Calculated properties

compound, space group, system, measured, theory, result
orthorhombic Lu1 N1 O1 Zn1, Pmma, -, -, HSE06, "computed direct gap Eg,dir 2.302 eV"
rhombohedral Na4 P2 Ra1, R3̄m, "ε_[11̄00] = -3%, uniaxial", -, HSE06, "computed direct gap Eg,dir 1.306 eV; E_strained − E_unstrained 4.536 meV atom⁻¹; stress along the uniaxial loading direction (positive for tension) -1.894 GPa"
orthorhombic Al2 In2 N3 P1, Pmm2, lattice parameters set to Ga₂Al₂N₃P values, -, HSE06, "computed direct gap Eg,dir 0.954 eV"
tetragonal trilithium vanadate (Li₃VO₄), I4̄2m, -, "Li3VO4 (Pmn21): optical gap = 3.87 eV (single crystal, UV-visible transmission edge)", r2SCAN, "computed direct gap Eg,dir 4.531 eV"
cubic calcium difluoride, -, "-2.25% strain along [111], no Poisson relaxation", unstrained CaF2 (Fm-3m): smallest direct gap = 12.1 eV (far-UV reflectance), HSE12s, "computed direct gap Eg,dir 10.35 eV"
hexagonal Ir1 Li1 S2, P6₃/mmc, -, -, HSE06, "computed direct gap Eg,dir 2.013 eV"
InAl4SbAs4, R3m, +0.5% biaxial strain in the (11-20) plane, -, r2SCAN+rVV10, "computed direct gap Eg,dir 0.954 eV"
rhombohedral germylpotassium (KGeH₃), R3m, -, -, QSGW, "computed direct gap Eg,dir 3.781 eV"
tetragonal In2 S1 Sn1, I4̄2d, -1.5% (001) biaxial strain, -, mBJ, "computed direct gap Eg,dir 0.321 eV"
tetragonal Mg1 O3 Zn2, I4̄m2, -, "Mg1 O3 Zn2 (alloy, P63mc): band gap = 3.99 eV (film, optical transmission)", rMGGAC, "computed direct gap Eg,dir 1.981 eV"
tetragonal Be1 S2 Zn1, P4̄m2, -, -, PBEsol, "computed direct gap Eg,dir 3.058 eV"
tetragonal O3 S1 Zn4, I4̄2m, at 4 GPa, -, LMBJ, "computed direct gap Eg,dir 2.768 eV"
brownmillerite Sr₂In₂O₅, -, -1.2% (100) biaxial strain, -, DD-PBE0, "computed direct gap Eg,dir 3.063 eV"
trigonal Al1 As2 Ga2 P1, P3m1, +0.75% (0001) biaxial strain, -, evGW0@r2SCAN, "computed direct gap Eg,dir 2.154 eV"
tetragonal Cu1 In2 P1 Se2, I4̄m2, -, -, HSE06, "computed direct gap Eg,dir 0.806 eV; directionally averaged hole effective mass (harmonic mean) 0.231 m0"
cubic Cs1 K1 Te1, F4̄3m, -, -, HSE06, "computed direct gap Eg,dir 2.929 eV"
hexagonal Ba1 Br1 F1, P6̄m2, lattice parameters set to BaFI values, unstrained Ba1 Br1 F1 (P4/nmm): band gap = 8.3 eV (excitation spectrum threshold), SCAN, "computed direct gap Eg,dir 5.024 eV"
orthorhombic caesium lead bromide, -, -, -, HISS, "computed direct gap Eg,dir 4.166 eV"
trigonal Cd1 Te5 Zn4, P3m1, +2% (0001) biaxial strain, -, r2SCAN, "computed direct gap Eg,dir 1.390 eV"
zinc orthosilicate-III, Pnma, -, "Zn2SiO4 (willemite, R-3): band gap = 5.4 eV", LDA, "computed direct gap Eg,dir 2.680 eV"
rhombohedral Cd3 Hg2 Te5, R3m, -, -, SCAN0, "computed direct gap Eg,dir 1.173 eV"
CdAsP, I212121, -, -, r2SCAN, "computed direct gap Eg,dir 1.427 eV"
rhombohedral Cu1 Sc1 Te2, R3m, -, -, GW (G0W0 from r2SCAN), "computed direct gap Eg,dir 1.535 eV"
YTaO4, Cmc21, on the lattice of LaTaO4, "unstrained YTaO4 (C2/c): optical gap = 5.0 eV (single crystal, absorption edge from Tauc plots of polarized transmittance)", OFR2, "computed direct gap Eg,dir 3.847 eV"
15R-ZnS, R3m, -1.5% uniaxial strain along [1-100], "unstrained ZnS (zincblende, F-43m): band gap = 3.68 eV (300 K)", HSE06, "computed direct gap Eg,dir 3.397 eV"
cubic Cd3 Mg1 Se4, P4̄3m, -, -, B3PW91, "computed direct gap Eg,dir 2.308 eV"
BiVO4, C2/m, on the lattice of InVO4, -, PBEsol, "computed direct gap Eg,dir 1.852 eV"
HfZrGe2O8, Cm, at 5 GPa, -, HSE06, "computed direct gap Eg,dir 5.934 eV"
Ag3PS2Te2, C2, -, -, HSE06, "computed direct gap Eg,dir 1.625 eV"
orthorhombic Cd1 P1 Sb1 Sn1, I2₁2₁2₁, lattice parameters set to CdSnAsSb values, -, mBJ, "computed direct gap Eg,dir 0.156 eV"
orthorhombic Cu2 O3 Si1, Cmc2₁, -1.6% (100) biaxial strain, -, CAM-B3LYP, "computed direct gap Eg,dir 6.102 eV"
orthorhombic Al1 B1 N2, Pmn2₁, at 8 GPa, -, HSE06, "computed direct gap Eg,dir 6.132 eV"